| formula | symmetry | system | experiment | theory | remark | highest phonon wavenumber at q = 0 (without LO–TO splitting) [cm^-1] |
|---|---|---|---|---|---|---|
| Cs₂CdTiO₄ (cesium cadmium titanium oxide) | I4̄ | - | - | GGA-PBEsol | without LO-TO splitting | 767 |
| Sc3Ag2 | I4/mmm | - | - | PET-OMat-S (machine-learned potential) | without LO-TO splitting | 213 |
| COS | R3m | at 1 GPa | COS (R3m): highest zone-centre phonon 2004 cm⁻¹ (film, 65 K, infrared transmission at normal incidence) | rVV10 | without LO-TO splitting | 1960 |
| Rb₂PuCl₆ (rubidium plutonium chloride) | P3̄m1 | - | - | GGA-PBEsol | without LO-TO splitting | 295 |
| MnCo₂PtNi₄ intermetallic | P4/mmm | - | - | DFT-LDA | without LO-TO splitting | 291 |
| In₂NBi | P3m1 | - | - | SevenNet-l3i5 (machine-learned potential) | without LO-TO splitting | 461 |
| Fe3Co4 | R3 | - | - | EAM (force field) | without LO-TO splitting | 278 |
| Hg₃MgS₄ (mercury magnesium sulfide) | Amm2 | - | - | r²SCAN | without LO-TO splitting | 331 |
| Fe₂TeSeS₂ | Pm | - | - | PET-OMat-S (machine-learned potential) | without LO-TO splitting | 402 |
| WS₂ (tungsten sulfide) | - | 2D sheet, isotropic in-plane strain of -0.5% | - | WC | without LO-TO splitting | 438 |
| WVSiGe₃ | C2 | - | - | PET-OMat-S (machine-learned potential) | without LO-TO splitting | 364 |
| Ag₂SbAlSe₄ | Ama2 | - | - | MACE-MPA-0 (machine-learned potential) | without LO-TO splitting | 374 |
| Rb₄NaI₅ (rubidium sodium iodide) | Immm | - | - | GGA-PBEsol | without LO-TO splitting | 121 |
| SnCd₂ZnSe₄ (tin cadmium zinc selenide) | P1 | - | - | PET-OMAD-S+D3(BJ) (machine-learned potential) | without LO-TO splitting | 237 |
| Pb₃STe₂ | P3m1 | - | - | MACE-MPA-0 (machine-learned potential) | without LO-TO splitting | 232 |
| GaSb (gallium antimonide) | - | -2.4% equibiaxial strain in (001), other strain components zero | unstrained GaSb (zinc blende, F-43m): highest zone-centre phonon 225.6 cm⁻¹ (Raman scattering) | PET-OMAD-S (machine-learned potential) | without LO-TO splitting | 230 |
| Zr₂Fe₃Co intermetallic | P6₃/mmc | - | - | MACE-MPA-0 (machine-learned potential) | without LO-TO splitting | 248 |
| cubic BaTiO₃ | - | applied [001]–[110] shear of +3% | unstrained BaTiO3 (P4mm): highest zone-centre phonon 515 cm⁻¹ (single crystal, Raman) | GGA-PBEsol | without LO-TO splitting | 480 |
| PtAl₄Ga intermetallic | P4/mmm | - | - | PET-OMat-S (machine-learned potential) | without LO-TO splitting | 327 |
| Sr₂AuO₂I | R3̄m | - | - | vdW-DF | without LO-TO splitting | 523 |
| Pb₂CdSeTe₂ | I4/mmm | - | - | PET-OMat-S (machine-learned potential) | without LO-TO splitting | 156 |
| Mg₄CuZnGa₂ intermetallic | R3̄m | - | - | PET-OMat-S (machine-learned potential) | without LO-TO splitting | 226 |
| Au₅SbS₄ | P1̄ | - | - | PET-MAD-S 1.6 (machine-learned potential) | without LO-TO splitting | 354 |
| Lu₂ScAlO₆ (lutetium scandium aluminum oxide) | C2/m | -3% strain applied along the [010] axis | - | r²SCAN | without LO-TO splitting | 769 |